Simulation summary

Neutral antisite Bi on the Te sublattice (BiTe) (next to 4 Bi and 2 Sb) in a sheet of BiSbSe2Te (supercell size: 20 atoms) was studied in PBE, where its ionization energy equals 5.2 eV.
Within vdW-DF-cx, Al4GeO8(001) surface (space group C2/m) (7.6 Å thick film) is found to have an ionization energy of 6.7 eV.
Within PBE, ordered In0.5Ga0.5Sb(11-20) surface (space group P3m1) (8.9 Å thick film) is found to have an ionization energy of 4.7 eV.
The (010) surface of Sc3AlN4 (space group C2/m) (7.7 Å film) was studied in PBEsol, where its ionization energy equals 3.5 eV.
The (10-10) surface of wurtzite CdTe (space group P63mc) (15.9 Å film) was studied in HSE06@PBE, where its ionization energy equals 5.6 eV. Experiment gives CdTe (F-43m) an ionisation energy of 5.8 eV.
rutile TiO2(110) surface (16.2 Å thick film) was studied in r²SCAN+rVV10, where its ionization energy equals 7.6 eV. In the lab, the (110) surface of TiO2 (P42/mnm) shows an ionisation energy of 8 eV ((110) face).
Within rev-vdW-DF2, a (110) film of PbSe (about 13 Å thick) is found to have an ionization energy of 4.9 eV.
Within r2SCAN, cubic Ag2O(111) surface (5.4 Å thick film) is found to have an ionization energy of 5.4 eV.
Within PBE, cubic LaH3(110) surface (5.8 Å thick film) is found to have an ionization energy of 2.5 eV.
Within LDA, AlGa2Li3O6(100) surface (space group C2/m) (8.6 Å thick film) is found to have an ionization energy of 5.5 eV.
A sheet of 2H-SnS2 (space group P-3m1) (4 layers) was studied in PBE0@PBE, where its ionization energy equals 7.6 eV. When SnS2 (P-3m1) is measured, the ionisation energy is 6.54 eV.
Within PBE0@PBE, YF3(010) surface (space group Pnma) (10.4 Å thick film) is found to have an ionization energy of 11.4 eV.
Within RPBE, the (110) surface of ZnTe (space group F-43m) (17.2 Å film) is found to have an ionization energy of 5.0 eV. In experiments on it, the ionisation energy is 5.76 eV ((110) face).
Within PBE, AlGaNP(11-20) surface (space group R3m) (3.5 Å thick film) is found to have an ionization energy of 5.8 eV.
Within PBEsol, the (010) surface of Ge2N2O (space group Cmc21) (5.8 Å film) is found to have an ionization energy of 6.4 eV.
A sheet of W3S3TeSe2 (space group Cm) (1 layer) was studied in rev-vdW-DF2 (remark: doubtful), where its ionization energy equals 6.0 eV.
Within LDA+SOC, ordered GaP0.5As0.5(11-20) surface (space group P3m1) (7.8 Å thick film) is found to have an ionization energy of 5.5 eV.
SnMgO2(010) surface (space group P2_1/m) (5.3 Å thick film) was studied in HSE06+D3(BJ), where its ionization energy equals 5.0 eV.
Na3As-type Li3P(11-20) surface (8.5 Å thick film) was studied in HSE06@PBE, where its ionization energy equals 4.4 eV.
A freestanding sheet of Ge2PBr (space group Pmn2_1) (layer count 2) was studied in LDA, where its ionization energy equals 5.7 eV.
Within HSE06@PBE, MgLiN(001) surface (space group Pnma) (12.5 Å thick film) is found to have an ionization energy of 3.6 eV.
Within LDA, ordered Sc0.8In0.2N(001) surface (space group I4/m) (4.5 Å thick film) is found to have an ionization energy of 4.3 eV.
Within rSCAN, beta-PbF2(111) surface (10.4 Å thick film) is found to have an ionization energy of 7.1 eV.
rutile GeO2(001) surface (space group P4_2/mnm) (7.2 Å thick film) was studied in PBEsol, where its ionization energy equals 7.0 eV.